formula, symmetry, system, experiment, functional, result
Cu3AsS4, Pm, -, "Cu3AsS4 (Pmn21): formation enthalpy -172.2 kJ/mol (powder, 298 K, EMF)", DFT-r2SCAN, E_f -0.2 eV per atom
SrMg2Hg6, Immm, +3.6% biaxial strain in the (001) plane, -, DFT-HSE06, calculated band gap Eg 0.0 eV